{"compound": "CuMnSb", "space_group": "I4̄m2, No. 119", "system": "-2% biaxial strain in the (001) plane", "method": "PBE", "N(E) within ~0.4 eV of EF [states/eV per atom]": 0.386, "largest local spin magnetic moment μ_spin [Bohr magnetons]": 3.926, "energy difference ΔE with respect to the unstrained lattice [meV/atom]": 4.512, "mean in-plane normal stress in the tension-positive convention [GPa]": -1.858, "expt.": "CuMnSb (F-43m): ordered moment = 3.9 μB (for Mn, at a low temperature, by neutron diffraction, on a powder and a single crystal)"}
{"compound": "Al4AsP3", "space_group": "P-43m", "method": "GW (G0W0@PBE)", "computed smallest direct gap [eV]": 1.924}
{"compound": "NiBr2", "space_group": "R-3m", "method": "CHGNet 0.3.0+D3(BJ) (machine-learned potential)", "average volume per atom [Å³/atom]": 21.9, "expt.": "volume = 24.21 Å³/atom (diffraction)"}
{"compound": "InGa₃Al₂P₆", "space_group": "P3m1, No. 156", "method": "PBE", "effective mass of electrons [m0]": 0.12}
{"compound": "HfWS₃Se", "space_group": "P3m1, No. 156", "method": "rev-vdW-DF2", "average volume per atom [Å³/atom]": 20.3}
{"compound": "Ti₃Bi", "space_group": "P6₃/mmc, No. 194", "system": "+1% biaxial strain in the (0001) plane", "method": "PET-OMAD-S (machine-learned potential)", "energy difference ΔE with respect to the unstrained lattice [meV/atom]": 1.992, "mean in-plane normal stress in the tension-positive convention [GPa]": 1.694}
{"compound": "HfTiO4", "space_group": "Pc", "system": "-0.5% uniaxial strain along [100]", "method": "PBE", "remark": "doubtful", "hole effective mass (harmonic mean over directions) [m0]": 2.702}
{"compound": "Pb5S3Te2", "space_group": "R-3m", "system": "+1.6% biaxial strain in the (0001) plane", "method": "PBEsol", "(0001) out-of-plane strain [%]": -1.789}
{"compound": "Sc4AlN5", "space_group": "C2/m", "system": "-1% biaxial strain in the (010) plane", "method": "PBE", "energy difference ΔE with respect to the unstrained lattice [meV/atom]": 3.402, "mean in-plane normal stress in the tension-positive convention [GPa]": -4.807}
{"compound": "B₄Al₂Sb₂PN₃", "space_group": "Pm, No. 6", "method": "MACE-MPA-0 (machine-learned potential)", "lowest zone-center optical phonon frequency (negative if imaginary) [cm^-1]": 49.67}
{"compound": "Zn2SSe", "space_group": "P3m1", "system": "P3m1 order with 12% unlike pairs", "method": "Stillinger-Weber (force field)", "average volume per atom [Å³/atom]": 21.3}
{"compound": "HfTiN2", "space_group": "P-6m2", "method": "SevenNet-0 (machine-learned potential)", "bulk modulus K [GPa]": 279}